DFT results

Formula, Space group, System, Method, Remark, Volume [Å³/atom], observed
MgCdSTe, P3m1, +0.5% uniaxial strain along [0001], optPBE-vdW, -, 30.1, -
C2GaSeTi4, No. 187, -, r2SCAN+SOC, -, 13.6, -
CoInSc2, No. 65, -, r²SCAN, doubtful: it relaxed to a cell whose proportions differ from the given one's by over 8%, 19.1, -
Hg3PbTe5Zn, No. 160, -, r²SCAN, -, 36.2, -
MgTi2W, P4/mmm, -, optB88-vdW, -, 17.6, -
NaNO2, C2, -, HSE, doubtful: it relaxed to a cell whose proportions differ from the given one's by over 8%, 13.7, NaNO2 (Imm2): volume 13.83 Å³/atom (diffraction)
AgAu3La, No. 44, -, r²SCAN, -, 21.8, -
TaZr2MoP4, Pmm2, -, HSE, -, 16.6, -
PtS, P42/m, -3% uniaxial strain along [110], r2SCAN+rVV10, -, 16.8, unstrained PtS (P42/mmc): volume 18.36 Å³/atom (diffraction)
InSe2Tl, No. 160, -, PET-OMAD-S (machine-learned potential), -, 26.0, InSe2Tl (I4/mcm): volume 27.77 Å³/atom (diffraction)
orthorhombic CuGeO3, Pmma, -0.5% uniaxial strain along [010], rVV10, not the ground state, 12.3, unstrained CuGeO3 (Pmma): volume 11.95 Å³/atom (diffraction)
CrF6Y, No. 148, ε_biax = -3% in the (0001) plane, GGA-PBEsol, -, 15.8, -
GeHf4InN2, No. 187, -, r2SCAN+SOC, -, 15.9, -
I4InNaRb2, No. 10, -, LDA, -, 40.1, -
AgCuGeHgTe4, No. 82, -, vdW-DF3-opt1, -, 30.2, -
InW3, No. 223, -, r²SCAN, -, 16.6, -
CuZn2GaTe4, I-42m, -, AM05, -, 27.6, -
AlB2-type B2Ti, -, -, AM05, -, 8.4, volume 8.55 Å³/atom (diffraction)
Ag3Ti5, No. 115, -, EAM (force field), -, 18.2, -
Mn3Si, No. 225, uniaxial strain ∥ [001]: -3.6%, AM05, -, 10.6, unstrained Mn3Si (Fm-3m): volume 11.67 Å³/atom (diffraction)
Au2CuPt3, No. 164, -, HSEsol, -, 15.0, -
rhombohedral FeLaO3, No. 167, -, vdW-DF2, doubtful, 12.5, "FeLaO3 (Pnma): volume 12.14 Å³/atom (275 K, diffraction)"
In2Ni, No. 225, ε_biax = +2% in the (001) plane, r2SCAN+rVV10, -, 19.7, -
AgAu3Li4O4, No. 12, -, GGA-PBEsol, -, 12.3, -
Al2N5Sc2Y, No. 160, -, HSE, -, 10.7, -
NbMoB2, Amm2, -, HSE03, -, 10.7, -
AuCaN, No. 131, -, PET-MAD-S 1.6 (machine-learned potential), -, 17.6, -
AlCu2GaSe4, No. 121, -, MACE-MPA-0 (machine-learned potential), -, 22.4, -
CaF6LaNa, No. 143, ε_biax = -3% in the (0001) plane, r²SCAN, -, 12.8, -
ordered Ga0.5Al0.5As, No. 160, -, optB88-vdW, -, 23.5, -
BaMgZn2, Amm2, -, r2SCAN+SOC, -, 27.7, -
Mg3MnSe2Te2, R3m, -, GGA-PBEsol, not the ground state, 28.9, -